Calculated properties

Crystal	Symmetry	System	Functional	Remark	Result	measured
TaGeSi(001) surface	C2, no. 5	6.7 Å thick	PBEsol	-	calculated electronic band gap 0.00 eV	bulk TaGeSi (phase not stated): band gap 0 eV (metallic, no gap)
SnSi2Ge3	P3m1	-	r²SCAN	-	density of states N(E) averaged over approximately E_F ± 0.4 eV 0.064 states/eV per atom	-
NiPS3	C2/m	neutral Ni vacancy, 30-atom cell	rVV10	-	mean outward relaxation of the nearest neighbours around the defect 0.105 angstrom; maximum host-atom displacement Δr_max 0.136 angstrom	-
K2PtC2	P-3m1, no. 164	substitutional copper on the platinum site (CuPt), 1/6 substitution	r²SCAN	-	calculated largest E_g near the Fermi energy 0.834 eV; calculated gap between the highest occupied and lowest unoccupied levels 0.000 eV	-
BiSi2NbO8(100) surface	I-4m2, no. 119	10.2 Å thick	PBEsol	-	ionization potential 6.48 eV	-
YAlTaNbO8	P2	-	PBE0@PBE	-	calculated electronic band gap 6.01 eV	-
alpha-LiFeO2-type LiInO2	-	substitutional tin on the indium site (SnIn), 1/8 substitution	PBE	-	calculated largest E_g near the Fermi energy 1.412 eV; calculated gap between the highest occupied and lowest unoccupied levels 0.000 eV	LiInO2 (I41/amd): optical gap 4.0 eV (from a Tauc plot, at an unstated temperature, by diffuse reflectance, on a powder)
chalcopyrite CuGaSe2(110) surface	I-42d, no. 122	4.0 Å thick	PBEsol	-	calculated electronic band gap 1.92 eV	bulk CuGaSe2 (chalcopyrite, I-42d): band gap 1.68 eV
Ge3N4	I-43d	neutral F interstitial, 28-atom cell	RPBE	-	total spin magnetic moment of the cell 0.999 μ_B; max. atomic spin moment m_s 0.050 μ_B	-
Nb2C(11-20) surface	P-3m1, no. 164	4.7 Å thick	PET-OMAD-S (machine-learned potential)	-	E_surf 3.01 J/m^2	-
Ga5AlN6(10-10) surface	P31m, no. 157	14.4 Å thick	PW91	doubtful: it includes the strain energy of another functional's geometry	E_surf 1.75 J/m^2	-
SnPbSeS	I-4m2, no. 119	-	PET-OMAD-S (machine-learned potential)	-	mean atomic volume 26.1 Å³/atom	-
rock-salt LaTe	Fm-3m	Hf substituting for La, 1 in 16	PBE	-	ΔE_sub 3.27 eV	-
rutile SnO2	P42/mnm, no. 136	neutral fluorine interstitial (F_i), Sn-rich case, periodic cell with 24 atoms	SevenNet-l3i5 (machine-learned potential)	-	formation energy E_f 0.92 eV	-
Ga6PAs2Sb3	Pm	neutral Ga vacancy (site 4 of 6), 24-atom cell	PBE	-	mean outward relaxation of the nearest neighbours around the defect -0.285 angstrom; maximum host-atom displacement Δr_max 0.776 angstrom	-
TiGeO4(010) surface	Cmmm, no. 65	6.4 Å thick	r²SCAN+rVV10	-	ionization potential 8.23 eV	-